Calculated properties

compound	space group	system	functional	remark	result	measured
rock-salt lithium chloride	#225	Pt substitutional on Li, site fraction 1/16	DFT (PBEsol)	-	mean dopant–neighbour distance over the 6 closest atoms 2.627 Å; volume change per atom 2.550 %	-
LuTlAsCl	R3m	-	DFT-LDA	doubtful: it includes the strain energy of another functional's geometry	formation energy from the elements -1.19 eV atom⁻¹	-
Cs$_2$Rb$_3$KBr$_6$	#65	-	DFT (PBE)	-	volume 38.2 A^3/atom	-
HfTiZr2O8	P1	-	DFT (PBEsol)	doubtful: this method may have relaxed the cell to another structure than the given one	excess enthalpy over a mechanical mixture of Pc HfZrO$_4$ and Pc TiZrO$_4$ 13.44 meV atom⁻¹	-
carbon (C)	#227	(111) surface, 6.2 Å layer with hydrogen surface passivation	HSE06@PBE	-	E$_{vac}$ − E$_{CBM}$ 0.74 eV	-
VWN$_2$(11-20)	#187	7.1 Å slab	PET-MAD-S 1.6 (machine-learned potential)	-	surface energy per unit area 2.89 J/m²	-
TiIn(11-20)	#187	9.3 Å slab	PET-OMat-S (machine-learned potential)	-	surface energy per unit area 0.96 J/m²	-
full-Heusler Co$_2$MnSi(110)	-	7.9 Å slab	r2SCAN meta-GGA	-	WF 4.63 eV	-
L12 Pd$_3$Pt	-	-	DFT (PBEsol)	-	density of states N(E) averaged over approximately E$_F$ ± 0.4 eV 1.577 states/eV per atom	-
InGaAl2N4	P3m1, No. 156	(11-20) face, 6.5 Å thick layer	DFT (PBE)	-	calculated energy band gap 1.48 eV	-
cubic lanthanum sesquioxide	#206	-	DFT-LDA	-	calculated largest spacing between adjacent energy levels near the Fermi level 3.380 eV; calculated E$_{gap}$ (HOMO-LUMO) 3.380 eV	La2O3 (C-form, Ia-3): optical gap = 5.6 eV (film, onset of strong absorption, UV absorption edge)
L12 AuCu$_3$	-	-	DFT (PBEsol)	-	volume 13.0 A^3/atom	volume = 13.08 Å³/atom (diffraction)
β-trigermanium tetranitride	-	C substitutional on N (site 2 of 2), site fraction 1/16	r2SCAN meta-GGA	-	M$_{tot}$ per cell 1 μ_B; maximum atom-resolved spin moment 0.419 μ_B	-
In$_2$TeSe	#160	neutral Se antisite on the Te site, supercell of 28 atoms	HSE06@PBE	-	calculated largest spacing between adjacent energy levels near the Fermi level 0.584 eV; calculated E$_{gap}$ (HOMO-LUMO) 0.584 eV	-
TiPI	#156	two-dimensional (2D) nanosheet, 2L	PBE+D3(BJ)	-	mean distance to the closest neighbouring atom 2.563 Å; z$_{max}$ − z$_{min}$ of the atomic positions 9.157 Å; average spacing between adjacent layers 6.054 Å	-
CuZnO$_2$	-	slab model of the (110) surface, ~8 Å thick ({110} of the parent tetragonal lattice), outermost Cu replaced by Ge	HSE03	-	E$_{vac}$ − E$_{CBM}$ 3.75 eV	-
Al$_3$GaSb$_2$As$_2$	#42	-	DFT (PBE)	-	volume 26.8 A^3/atom	-
HfTaNbC$_3$	#44	-	DFT (PBEsol)	-	volume 11.3 A^3/atom	-
zinc-blende tin monocarbide(110)	-	3.6 Å layer with hydrogen surface passivation	r2SCAN meta-GGA	-	E$_{vac}$ − E$_{CBM}$ 1.81 eV	-
ScTaO4	Pc	neutral O vacancy (site 3 of 4), 24-atom cell, from the pure elements	DFT (PBEsol)	-	formation energy 5.76 eV	-
Hf8C5	R-3m	-	DFT (PBEsol)	-	density of states N(E) averaged over approximately E$_F$ ± 0.4 eV 0.395 states/eV per atom	-
Sb$_4$Se$_3$Te$_3$	#12	-	PBE+D3(BJ)	doubtful: the gap is so narrow that the bands may be inverted	average electron effective mass 0.11 m0	-
rock-salt HfN	Fm-3m	-	DFT-LDA	-	length of lattice vector a 4.464 Å; theoretical density 14.37 g cm⁻³; mean distance to the closest neighbouring atom 2.232 Å; average bond length from N to its 6 closest atoms 2.232 Å	a = 4.527 Å (powder X-ray diffraction), density = 13.84 g/cm³ (fcc, theoretical density)
Pd$_6$SiGe$_2$	#174	-	LDA (VWN)	doubtful: it includes the strain energy of another functional's geometry	excess enthalpy over a mechanical mixture of P-62m Pd$_2$Si and P-62m Pd$_2$Ge 5.963 meV atom⁻¹	-